DFT results

[DFT (PBEsol)] Sr₂HfGeO₆ [#225], external pressure of 5 GPa (remark: doubtful): elastic constant C11 = 393.7 GPa
[PBE+D3(BJ)] ordered WSe₀.₂₅S₁.₇₅ [#160], +1% equibiaxial strain in (0001): strain normal to the (0001) plane = -0.509 %
[r2SCAN+D4] rock-salt bismuth monoselenide (remark: doubtful: it includes the strain energy of another functional's geometry): energy of formation = -0.2 eV/atom; vs expt.: BiSe (P-3m1): formation enthalpy -44 kJ/mol (298.15 K, solution calorimetry)
[DFT (PBE)] thortveitite-type manganese pyrovanadate, +2.4% axial strain along [010] at fixed cross-section (remark: doubtful: the gap is so narrow that the bands may be crossed or inverted): calculated band gap = 0.1 eV; vs expt.: unstrained Mn2V2O7 (beta, monoclinic thortveitite-like, C2/m): band gap 1.75 eV (powder, UV-vis diffuse reflectance)